Computed values

At the r2SCAN+rVV10 level, the (110) surface of Ba2YNbO6 (space group Fm-3m) (9.0 Å film) shows a surface energy of 1.62 J/m². According to DFT-PBE, TaVN2 (space group P-6m2) (remark: without LO-TO splitting) has a highest zone-center phonon frequency of 627 cm⁻¹. At the DFT-PBEsol level, the (001) surface of SnGe3 (space group C2/m) (14.3 Å film, hydrogen-capped) shows a density of states within about 0.2 eV of the Fermi level of 0.031 states/eV per atom and a surface energy relative to the bulk and H2 molecules of 0.606 J/m². According to DFT-PBE, the (110) surface of elpasolite Cs2KScCl6 (space group Fm-3m) (11.7 Å film) has a mean distance to the nearest neighbour of 2.785 Å, a distance between the film's outermost nuclei of 11.10 Å and a shortest distance between two atoms of 2.422 Å. According to DFT-PBE, As1 Ba1 Co2 O8 P1 (space group R3) has a formation energy of -1.74 eV per atom. At the PET-OMAD-S (machine-learned potential) level, the (11-20) surface plane of As3 In4 N1 (space group R3m) (4.1 Å thick) shows a surface energy of 0.34 J/m². At the PBE0@PBE level, a sheet of Al2 Ga1 S1 Se2 shows a theoretical band gap of 3.52 eV. At the mBJ level, the point defect Ag_Zn (site 1 of 2) in black ZnP2 (doped with 12.5% silver) shows a theoretical widest gap near the Fermi level of 1.243 eV and a theoretical gap between filled and empty levels of 0.000 eV. As measured, undoped ZnP2 (beta, monoclinic, P21/c) has a band gap of 1.6 eV (exciton optical spectroscopy). According to r2SCAN+rVV10, CoNiSi2 (space group Pmm2) has a density of states within about 0.2 eV of the Fermi level of 0.239 states/eV per atom, a mean Fermi velocity of 5.323 10⁵ m/s, a spin polarisation near the Fermi level of -26.27 % and a largest spin moment on one atom of 0.531 μB. According to LAK, Al2 Lu1 O6 Y1 (space group R3) (remark: doubtful: it includes the strain energy of another functional's geometry) has a formation energy of -3.42 eV per atom. According to rVV10, the neutral point defect Se_i in As1 Sb1 Se3 (space group Pnma) (40-atom supercell, referenced to the pure elements) has a formation energy of 0.93 eV. According to RPBE, the (001) surface plane of ordered Mg0.8Zn0.2O (space group Immm) (7.5 Å thick) (remark: doubtful: it includes the strain energy of another functional's geometry) has a surface energy of 2.20 J/m².